Calculated properties

When a neutral Te interstitial in Hf2SSeTe2 (Cm) (36-atom cell, from the pure elements) is calculated with PBE+D3(BJ), the ΔE_f is 2.03 eV.

When Zr substituting for Hf in a sheet of SnGeHf2O6 (1 in 6) is calculated with PBEsol (remark: doubtful), the electron affinity χ is 2.90 eV.

When α-quartz GeO2 is calculated with PBE, the Hill-averaged shear modulus G_H is 25.82 GPa, the Hill-averaged Young's modulus is 63.12 GPa, the C11 is 58.95 GPa, the C12 is 20.56 GPa, the C13 is 23.90 GPa and the C33 is 94.92 GPa. In the lab, it shows a C11 of 64 GPa (single crystal, Brillouin scattering), a C12 of 22 GPa (single crystal, Brillouin scattering), a C13 of 32 GPa (single crystal, Brillouin scattering) and a C33 of 118.8 GPa (single crystal, Brillouin scattering). In the lab, GeO2 (amorphous, vitreous) shows a Young's modulus of 43.3 GPa (298 K). In the lab, GeO2 (rutile structure, P42/mnm) shows a shear modulus of 150.8 GPa (298 K, isotropic average).

When a (11-20) slab of SrPbF4 (R-3m, #166) (film 4.1 angstroms in thickness) is calculated with PBE, the ionisation energy is 6.46 eV.